DFT results

Ca1 Co4 N4 Sr1 [I422] by PET-OMat-S (machine-learned potential) => formation energy -0.38 eV/atom
(0 1 0)-oriented As1 Bi3 S3 surface [P2₁/m], 8.2 Å thin film by GGA-PBEsol => calculated band gap 0.61 eV
C40 VSi2 [P6422] by PET-OMat-S (machine-learned potential) => volume 12.8 Å³/atom [lab value: volume 12.82 Å³/atom (diffraction)]
Ba1 Ca1 Ir2 N2 [P4̄m2], point defect Na_Ca, substitution level 1/4 by HSE06 (remark: doubtful) => density of states within about 0.4 eV of the Fermi level 0.236 states/eV per atom
Bi2 Ge1 Rh3 [Cmc2₁] by MACE-MPA-0 (machine-learned potential) => volume 19.4 Å³/atom
BaIr2In5 [Immm], (100) surface, 10.9 Å film by HSE06 => calculated band gap 0.00 eV
Hf1 N2 Nb1 [Pbcm] by r²SCAN => lattice constant a 6.114 Å, lattice constant b 5.289 Å, lattice constant c 5.509 Å
ordered CaAs₀.₂₅P₁.₇₅ [Cm] by r²SCAN => density of states within about 0.4 eV of the Fermi level 0.175 states/eV per atom
Ag4 Ge1 Sb3 Te8 [R3̄m] by r²SCAN+SOC => density of states within about 0.4 eV of the Fermi level 0.276 states/eV per atom
W [Pm-3n], Pt substituting for W (12-fold site), 1 in 32 by GGA-PBEsol => substitution energy -0.55 eV
Zr6CoIn2 [P-62m], Ta substituting for Zr (13-fold site), 1 in 18 by OFR2 => density of states within about 0.4 eV of the Fermi level 1.111 states/eV per atom
Mo1 Se1 Te3 W1 [Pmm2], point defect V_Te⁰ (site 3 of 3), supercell size: 24 atoms by rVV10 => calculated widest gap near the Fermi level 0.262 eV, calculated gap between filled and empty levels 0.262 eV